Simulation summary

According to r²SCAN+rVV10, MnZnAl3Sb3Te2 [R3m, no. 160] has a volume per atom of 29.3 A^3/atom.
At the DFT-r2SCAN level, Ga4As2O11 [P21/c] shows a volume per atom of 12.5 A^3/atom.
According to r²SCAN+rVV10, CoNiBe2 [P4/mmm] has a volume per atom of 8.5 A^3/atom.
In experiments on PdBr2 (C2/c), the volume is 27.39 Å³/atom (diffraction). According to DFT-r2SCAN, PdBr2 [P21/c] has a volume per atom of 28.0 A^3/atom.
According to DFT-r2SCAN, Y4AsS3 [I4/mmm] has a volume per atom of 22.0 A^3/atom.
When K2Sn2O3 (R-3m) is measured, the volume is 21.28 Å³/atom (diffraction). According to DFT-r2SCAN, cubic K2Sn2O3 has a volume per atom of 20.9 A^3/atom.
At the r²SCAN+rVV10 level, 2H-niobium disulfide [P63/mmc, no. 194] shows a volume per atom of 19.5 A^3/atom.
According to DFT-r2SCAN, MgZn2-type ScTc2 has a volume per atom of 16.8 A^3/atom.
At the r²SCAN+U level, Tl3MnO4 [P63] shows a volume per atom of 21.0 A^3/atom.
According to r²SCAN+D4, GeSi2As [P-3m1, no. 164] has a volume per atom of 22.2 A^3/atom.
According to r²SCAN+rVV10, Nb2MoO8 [P21, no. 4] has a volume per atom of 12.0 A^3/atom.
At the DFT-HSE06 level, Be3AlN3 [P-31m] shows a volume per atom of 7.2 A^3/atom.